{"formula": "Pd25Ge9", "sg": "P-3", "xc": "r2SCAN", "elastic shear modulus [GPa]": 37, "modulus of elasticity [GPa]": 103}
{"formula": "Mn2As", "sg": "P4/nmm, tetragonal", "xc": "r2SCAN", "elastic shear modulus [GPa]": 32, "modulus of elasticity [GPa]": 83}
{"formula": "Pb4MgSe5", "sg": "I4, tetragonal", "xc": "r2SCAN+rVV10", "elastic shear modulus [GPa]": 27, "modulus of elasticity [GPa]": 70}
{"formula": "Bi5V3O15", "sg": "P1, triclinic", "xc": "r2SCAN+U", "elastic shear modulus [GPa]": 35, "modulus of elasticity [GPa]": 88}
{"formula": "Au3Cr7O12", "sg": "P-31m, trigonal", "xc": "r2SCAN+U", "elastic shear modulus [GPa]": 71, "modulus of elasticity [GPa]": 185}
{"formula": "RbMoO3", "sg": "Pm-3m, cubic", "xc": "r2SCAN", "elastic shear modulus [GPa]": 135, "modulus of elasticity [GPa]": 331}
{"formula": "TaNb2Sn", "sg": "Ama2, orthorhombic", "xc": "r2SCAN", "elastic shear modulus [GPa]": 37, "modulus of elasticity [GPa]": 103}
{"formula": "Sc2B3O", "sg": "R-3m, rhombohedral", "xc": "r2SCAN", "elastic shear modulus [GPa]": 100, "modulus of elasticity [GPa]": 234}
{"formula": "Ti4Nb3C2N5", "sg": "R-3m", "xc": "r2SCAN", "elastic shear modulus [GPa]": 193, "modulus of elasticity [GPa]": 478}
{"formula": "Na2PbNiO4", "sg": "C2/c, monoclinic", "xc": "r2SCAN+U", "elastic shear modulus [GPa]": 58, "modulus of elasticity [GPa]": 146}
{"formula": "InNbO4", "sg": "P2/c, monoclinic", "xc": "r2SCAN", "elastic shear modulus [GPa]": 68, "modulus of elasticity [GPa]": 181}
{"formula": "GeTeSe", "sg": "I2_12_12_1, orthorhombic", "xc": "r2SCAN+rVV10", "elastic shear modulus [GPa]": 12, "modulus of elasticity [GPa]": 31}
{"formula": "LaNdRhIrO6", "sg": "R3, rhombohedral", "xc": "r2SCAN", "elastic shear modulus [GPa]": 64, "modulus of elasticity [GPa]": 173}
{"formula": "RhTa9O24", "sg": "P1", "xc": "r2SCAN+rVV10", "elastic shear modulus [GPa]": 89, "modulus of elasticity [GPa]": 229}
{"formula": "Hf2CPo", "sg": "P63/mmc", "xc": "PBEsol", "elastic shear modulus [GPa]": 87, "modulus of elasticity [GPa]": 217}
{"formula": "Mg5SiSb", "sg": "P4/mmm, tetragonal", "xc": "r2SCAN", "elastic shear modulus [GPa]": 19, "modulus of elasticity [GPa]": 49}
{"formula": "ZnReO3", "sg": "R32, rhombohedral", "xc": "r2SCAN", "elastic shear modulus [GPa]": 53, "modulus of elasticity [GPa]": 147}
{"formula": "Zr4NbN2", "sg": "I4/mmm, tetragonal", "xc": "PBEsol", "elastic shear modulus [GPa]": 69, "modulus of elasticity [GPa]": 181}
{"formula": "Th2Pt4InSn", "sg": "P-3m1, trigonal", "xc": "r2SCAN", "elastic shear modulus [GPa]": 46, "modulus of elasticity [GPa]": 126}
{"formula": "CaGeO3 wollastonite", "sg": "P-1, triclinic", "xc": "r2SCAN", "elastic shear modulus [GPa]": 41, "modulus of elasticity [GPa]": 107, "lab value": "CaGeO3 (Pnma): shear modulus 109.5 GPa (ultrasonic interferometry with synchrotron X-rays)"}
{"formula": "Li5Be2Si2", "sg": "P-3m1, trigonal", "xc": "r2SCAN", "elastic shear modulus [GPa]": 57, "modulus of elasticity [GPa]": 127}
{"formula": "MgAl2S4", "sg": "Imma, orthorhombic", "xc": "r2SCAN", "elastic shear modulus [GPa]": 48, "modulus of elasticity [GPa]": 123}
{"formula": "In2Se3", "sg": "P-3m1, trigonal", "xc": "r2SCAN+rVV10", "elastic shear modulus [GPa]": 18, "modulus of elasticity [GPa]": 46}
{"formula": "Ta4NiAl", "sg": "I422, tetragonal", "xc": "r2SCAN", "elastic shear modulus [GPa]": 61, "modulus of elasticity [GPa]": 167}